Calculated properties

As₃Cs₂Ni₃ (P6̄m2); r2SCAN+rVV10, from the Fermi surface; mean plasma energy ħω_p: 2.65 eV
Li4H3F (P-6m2); GGA-PBEsol; magnetic moment: 0.00 μB/atom
BaCaHN (P6₃mc); r2SCAN+rVV10; atomic volume: 18.9 Å³ per atom
B₄Ga₂O₉ (C2/m); r2SCAN, of the electrons alone, at long wavelengths; optical refractive index: 1.644; birefringence δ: 0.125
Ga₂Hf₃NiZn₃ (P6̄2m); r²SCAN; calculated density: 10.71 g/cm3; cohesion energy: 4.27 eV atom⁻¹; density of states at the Fermi level: 0.269 per eV per atom
BiClO₅Te₂ (P4/mmm); r2SCAN+rVV10; computed VBM–CBM gap: 1.10 eV
FeNiSi₄ (P4/mmm); r²SCAN; calculated density: 4.93 g/cm3; cohesion energy: 4.95 eV atom⁻¹; density of states at the Fermi level: 0.345 per eV per atom
Cl₄GaNO (P1); HSE; computed VBM–CBM gap: 2.69 eV
Mg₂NiY (Cmcm); r2SCAN, for the best-conducting or the mean polarisation; energy of the lowest-lying plasmon mode for the most conducting or the mean polarization: 12.47 eV
KS₆TaTi₂ (P3̄1m); r2SCAN+rVV10; minimum plasma energy over polarizations: 0.18 eV; total solar absorptance of a smooth, flat surface: 68 %; plasmonic quality factor −ε1/ε2 at 633 nm: 0.00; R at 633 nm: 36 %
BaPdSi₃ (I4mm); GGA-PBEsol; ω_log: 20.7 meV; London penetration depth λL in the clean limit: 49 nm; clean-limit coherence length: 546 nm; superconducting gap variation over the Fermi surface: 46 %; λ × mean-squared phonon energy: 306 meV²
Li4SrN2 (I41/amd); r²SCAN; calculated density: 2.45 g/cm3; energy above the lowest-energy combination of other phases: -15 meV atom⁻¹; cohesion energy: 3.05 eV atom⁻¹
Al₂CaNi (Cmcm); phonons alone in r2SCAN, at 300 K; r2SCAN electron mean free path at 300 K: 9.6 nm
Ca2BN2 (I4/mmm); r²SCAN; formation energy per atom: -1.13 eV atom⁻¹
1H-AlCaSi; r²SCAN; lowest principal value of ρe-ph at 300 K from the r2SCAN functional: 36.24 μΩ-cm; ratio of the largest to the smallest principal resistivity calculated with r2SCAN: 3.18; r2SCAN electron-phonon resistivity at 77 K in the Ziman approximation: 9.40 μΩ-cm; r2SCAN phonon-limited TCR at 300 K: 0.35 % per K; Drude relaxation time at 300 K (r2SCAN): 5.5 fs; r2SCAN plasma frequency: 4.34 eV
Se₃Ti (Pmmn); r2SCAN+rVV10; magnetic moment: 0.00 μB/atom
YIr3Be2 (P6/mmm); a learned potential, which relaxed it where DFT didn't; volume of the structure optimised with an ML potential alone: 14.21 Å³ per atom; energy of formation from structural optimisation using only a machine-learning force field: -0.682 eV atom⁻¹; E_hull (ML potential only, no DFT relaxation): 31 meV atom⁻¹
2H-LiNbS₂; r2SCAN, at 300 K with vibrations; r2SCAN volume at 300 K including vibrational effects: 16.10 Å³ per atom [experiment: volume = 15.49 Å³/atom (diffraction)]
Ca₂H₇Rh (R3̄m); r²SCAN; formation energy per atom: -0.56 eV atom⁻¹
Li3CoNi3Al7 (R-3); r²SCAN; maximum local magnetic moment: 1.05 μ_B; magnetization: 0.00 T; absolute DOS spin polarization at EF: 0.0 %; E(lowest non-FM order) − E(FM): -10 meV per magnetic atom
B₂Rh₂Y (I4/mmm); r2SCAN, from the Fermi surface; mean plasma energy ħω_p: 5.05 eV
BCaNPd (P4/nmm); isotropic Eliashberg theory in PBEsol; superconducting critical temperature Tc from the isotropic Eliashberg equations: 0.2 K
AsSi₃Th₄ (Pm3̄m); r²SCAN; formation energy per atom: -0.96 eV atom⁻¹
GeO₇ThW (R3m); r²SCAN; magnetic moment: 0.00 μB/atom